Calculations on thortveitite-type In2Ge2O7 [C2/m] (+1.2% shear strain between [100] and [010]) with DD-RSH-CAM yield a calculated Eg of 5.64 eV. Experiment gives unstrained In2Ge2O7 (C2/m) a band gap of 4.43 eV.
Calculations on CsYSe2 [#164] with PBEsol yield a lowest optical-branch frequency at the BZ center (negative for an imaginary mode) of 47.30 cm^-1, an average high-frequency dielectric constant of 5.771 and a mean long-wavelength refractive index of 2.402.
Calculations on CdPtF6 [#148] with LDA yield an average volume per atom of 12.1 Å3/atom. As measured, it has a volume of 13.82 Å³/atom (diffraction).
Calculations on In3BN2P2 [P-4m2] (-1.5% biaxial strain in the (001) plane) with PBEsol yield an average volume per atom of 16.3 Å3/atom.
Calculations on Nb3SeS5 [#146] with GFN1-xTB (tight binding) (remark: doubtful: it relaxed to a cell whose proportions differ from the given one's by over 8%) yield an average volume per atom of 16.1 Å3/atom.
Calculations on VIr2Ga [#225] with rSCAN yield a N(E) within ~0.2 eV of EF of 0.967 states/eV per atom, a mean Fermi velocity ⟨vF⟩ of 1.544 10⁵ m/s, a near-EF spin polarization of 95.15 % and a largest single-site spin moment (m_max) of 1.622 Bohr magnetons.
Calculations on Ta2TiB6 [P6/mmm] with SevenNet-0 (machine-learned potential) yield an average volume per atom of 9.1 Å3/atom.
With SCAN+rVV10, we obtain for Mg4RhAu [#123] a N(E) within ~0.2 eV of EF of 0.256 states/eV per atom.
Calculations on W2SnS3Se3 [#8] with HSE06+D3(BJ) yield a calculated Eg (direct) of 1.052 eV.
With r2SCAN+SOC, we obtain for Sr2OIBr [Ima2] (+0.75% biaxial strain in the (100) plane) an energy difference ΔE with respect to the unstrained lattice of 0.421 meV atom⁻¹ and an average in-plane stress (σxx + σyy)/2 (tensile > 0) of 0.289 GPa.
Calculations on La2NiGa [P4/mmm] with r2SCAN+rVV10 yield a formation enthalpy of -0.37 eV atom⁻¹.
With MACE-MPA-0 (machine-learned potential), we obtain for tetragonal SrZrO3 [I4/mcm] a formation enthalpy of -3.39 eV atom⁻¹. In experiments on SrZrO3 (Pnma), the formation enthalpy is -1767.3 kJ/mol (298 K).
With r2SCAN, we obtain for tetragonal SrSnO3 [#140] an average volume per atom of 13.2 Å3/atom. Experiment gives SrSnO3 (Pnma) a volume of 13.07 Å³/atom (diffraction).
With HSEsol, we obtain for WTiRu6 [P-6m2] a N(E) within ~0.2 eV of EF of 0.872 states/eV per atom.
With PBEsol+U, we obtain for anti-ThCr2Si2-type Gd2BiO2 (-0.5% uniaxial deformation along [001]) a N(E) within ~0.2 eV of EF of 0.126 states/eV per atom, a near-EF spin polarization of -0.81 % and a largest single-site spin moment (m_max) of 6.856 Bohr magnetons.
With HSE06, we obtain for Cs2NaAlH6 [#225] a calculated Eg (direct) of 3.592 eV.
With PBEsol, we obtain for Sr3Ag2Cu2P4 [#164] a formation enthalpy of -0.62 eV atom⁻¹.
With BEEF-vdW, we obtain for Y3AsS2 [#164] an average volume per atom of 22.5 Å3/atom.
Calculations on Cu2SnSTeSe [#4] with r2SCAN yield an average volume per atom of 23.8 Å3/atom.
With HSE06, we obtain for Ta2RuAl3 [#166] a calculated Eg of 0.00 eV.
Calculations on Ti2Sn3C5 [R3m] with PBEsol yield a ΘD (elastic) of 455.8 K.
Calculations on Na2CdSTe [#156] with WC yield an electron effective mass of 0.12 m₀.
With HSE06, we obtain for Mg6AuAg [I4/mmm] a lowest optical-branch frequency at the BZ center (negative for an imaginary mode) of 44.58 cm^-1.
With r2SCAN, we obtain for Zr6PtSb2 [#189] a formation enthalpy of -0.83 eV atom⁻¹.